Calculated properties

Y4FePb12 in Im-3m by DFT-PBE => maximum local spin moment 2.380 μ_B
VP$_{2}$O$_{7}$ in P2$_{1}$, ε$_{biax}$ = -2.4% in the (100) plane by DFT-PBE (remark: doubtful: the gap is so narrow that the bands may be crossed or inverted) => calculated electronic band gap 0.07 eV
BaCuGaP2 in I-4m2 by WC (remark: doubtful) => electronic DOS in a window of about ±0.2 eV centered on the Fermi energy 0.113 states/eV per atom
WGe$_{2}$ in I4/mmm by DFT (LDA) => average volume per atom 14.6 A^3/atom
SmLa in P4/mmm by SevenNet-0 (machine-learned potential) => Hill-averaged shear modulus G$_{H}$ 4.10 GPa, VRH Young's modulus 11.75 GPa, c$_{11}$ 34.95 GPa, c$_{12}$ 27.79 GPa, c$_{13}$ 26.76 GPa, c$_{33}$ 36.84 GPa
SnSe2, sheet by optB88-vdW => calculated electronic band gap 0.73 eV
CTe$_{3}$Se in Cm by rev-vdW-DF2 => average distance from the Se site to its 2 nearest neighbors 2.809 angstrom
Nb$_{2}$Cr$_{2}$CN in P4mm by DFT-PBEsol => c-axis resistivity scaling figure of merit (ρ$_{0λ}$) 21.97 10⁻¹⁶ Ω m²
B2 RuAl in Pm-3m, uniaxially strained by -1.2% along [001] by DFT-PBE => average volume per atom 13.5 A^3/atom [experiment: unstrained RuAl (Pm-3m): volume 13.39 Å³/atom (diffraction)]
L10 PdZn in P4/mmm by MS2 => average volume per atom 13.7 A^3/atom [experiment: volume 14.06 Å³/atom (diffraction)]
Pb2RuSnO6 in P4/mmm, No. 123 by DFT-PBEsol => electronic DOS in a window of about ±0.2 eV centered on the Fermi energy 0.354 states/eV per atom, spin polarization P close to the Fermi level 11.17 %, maximum local spin moment 0.781 μ_B
VN in Fm-3m, at the lattice parameters of NbN by DFT-PBE => electronic DOS in a window of about ±0.2 eV centered on the Fermi energy 1.306 states/eV per atom, spin polarization P close to the Fermi level 56.75 %, maximum local spin moment 1.089 μ_B
Na$_{3}$ScF$_{6}$ in Fm-3m, at the lattice parameters of Na$_{3}$AlF$_{6}$ by WC (remark: doubtful: a control may not isolate what it is meant to, or may not be quite as described) => direction-averaged hole mass m$_{h}$ (harmonic mean) 3.008 m0
NbMo2 in P-3m1, +2.4% biaxial strain in the (0001) plane by DFT-r2SCAN => electronic DOS in a window of about ±0.2 eV centered on the Fermi energy 0.533 states/eV per atom, mean biaxial stress (tension positive) 7.003 GPa
pre-perovskite PbTiO$_{3}$, uniaxially strained by +1% along [110] by optB88-vdW => strain-induced change in total energy 0.415 meV/atom, σ$_{uniaxial}$ (tensile > 0) 0.881 GPa
high cristobalite (SiO$_{2}$), under an applied pressure of 1.5 GPa by GW (G0W0@PBE) => calculated minimum direct energy gap 8.483 eV [experiment: SiO2 (P42/mnm) at ambient pressure: optical gap 8.75 eV (single crystal, 290 K, optical absorption threshold)]
Zr$_{3}$TaCr$_{2}$ in Fd-3m by DFT-PBE => formation enthalpy 0.02 eV per atom
Pb$_{3}$Hf$_{2}$SnO$_{9}$ in Pm, at the lattice parameters of Pb$_{3}$Ti$_{2}$SnO$_{9}$ by DFT-HSE06 => calculated electronic band gap 3.74 eV
Al$_{2}$S$_{3}$ in Cc, at the lattice parameters of Ga$_{2}$S$_{3}$ by PBE+D3(BJ) => direction-averaged hole mass m$_{h}$ (harmonic mean) 1.448 m0
ordered Si$_{0.5}$Sn$_{0.5}$ in Cm by rSCAN (remark: doubtful) => electronic DOS in a window of about ±0.2 eV centered on the Fermi energy 0.036 states/eV per atom
cubic perovskite PbHfO$_{3}$ by DFT-r2SCAN => electron band mass 0.29 m0
Cd in R-3m by DFT-PBE (remark: doubtful) => unit-cell parameter a 4.854 angstrom
WMoS4 in P-6m2, +2.25% biaxial strain in the (0001) plane, other dimensions held by DFT (LDA) => calculated minimum direct energy gap 1.316 eV [experiment: unstrained WMoS4 (alloy, P63/mmc): smallest direct gap 1.92 eV (80 K, reflectance)]
CdI2-type FeBr$_{2}$, uniaxially strained by +1% along [11-20] by rev-vdW-DF2 => magnetization M 1.33 μB/atom [experiment: unstrained FeBr2 (P-3m1): saturation moment per atom 1.416 μB (in a saturating field, 4.2 K, magnetization above the metamagnetic transition at 3.15 T)]
Al$_{2}$InGaO$_{6}$ in P-3m1 by SevenNet-l3i5 (machine-learned potential) => formation enthalpy -2.32 eV per atom
V4Zn5 in I4/mmm, +0.8% biaxial strain in the (001) plane by DFT-PBEsol => perpendicular strain ε$_{⊥}$ along the (001) normal -1.050 %
Ba$_{4}$Y$_{2}$ScInSe$_{10}$ in Cm by DFT-PBEsol => formation enthalpy -1.78 eV per atom
Sc$_{3}$YAl$_{2}$N$_{6}$ in C2/m by DFT (LDA) => direction-averaged hole mass m$_{h}$ (harmonic mean) 0.348 m0
CoAl4 in I4/m, -0.8% uniaxial strain along [001] by PET-OMat-S (machine-learned potential) => average volume per atom 14.1 A^3/atom
Ta$_{2}$TiVC$_{4}$ in Pmmm by rVV10 (remark: doubtful: it includes the strain energy of another functional's geometry) => formation enthalpy -0.59 eV per atom
InGaAlN$_{3}$ in P3m1 by SCAN => electron band mass 0.29 m0
Y$_{2}$GaAlN$_{4}$ in P2/m, at the lattice parameters of Y$_{2}$ScAlN$_{4}$ by GW (G0W0@PBE) => calculated electronic band gap 1.83 eV